Computed values

Compound; Space group; experiment; Functional; Volume [Å³/atom]
cubic Sc3HfN4; Pm-3m; -; GGA-PBE; 11.5
monoclinic NiRuGeSi; Pm; -; GGA-PBE; 13.7
Ba2HfZrO6; P4/mmm; -; GGA-PBE; 15.0
orthorhombic SnSi2; Imm2; -; BLYP; 27.0
CoFe; R-3m; CoFe (Pm-3m): volume = 11.66 Å³/atom (diffraction); MEAM (force field); 11.6
rhombohedral AuPd; R-3m; -; PET-MAD-S 1.6 (machine-learned potential); 16.3
tetragonal Na6AsPS8; P-4; -; PET-OMat-S+D3(BJ) (machine-learned potential); 20.6
cubic AlBeB; F-43m; -; PET-OMat-S (machine-learned potential); 10.2
diamond (C); -; volume = 5.67 Å³/atom (303 K, diffraction); GGA-PBE; 5.7
trigonal ordered Hg0.5Zn0.5S; P3m1; -; GGA-PBEsol; 22.2
PdNiSi2; Pmc21; -; GGA-PBE; 13.6
rhombohedral WSTe; R3m; -; PBE+D3(BJ); 20.3
trigonal ordered W0.5Mo0.5N; P3m1; -; SevenNet-0 (machine-learned potential); 12.0
NiIr2Si6; Immm; -; GGA-PBE; 15.0
tetragonal NbHfSr2O6; P4/mmm; -; MACE-MPA-0 (machine-learned potential); 13.9
monoclinic Au2As3; C2/m; -; PET-OMat-S (machine-learned potential); 23.1
triclinic Zn4Cd8Se3S5Te4; P1; -; Stillinger-Weber (force field); 26.6
HfN; Immm; HfN (Fm-3m): volume = 11.53 Å³/atom (diffraction); PET-OMAD-S (machine-learned potential); 11.4
trigonal PtSeTe; P3m1; -; PBE+D3(BJ); 21.8
triclinic MoW6; P-1; -; r²SCAN; 15.9
hexagonal TiIn2MgN4; P-6m2; -; GGA-PBE; 13.6
rutile HfO2; P42/mnm; HfO2 (P21/c): volume = 11.53 Å³/atom (diffraction); LDA; 12.1
orthorhombic ordered In0.75Al0.25Te; Cmcm; -; PET-MAD-S 1.6 (machine-learned potential); 33.0
LuScGa2O6; P-3m1; -; GGA-PBEsol; 11.3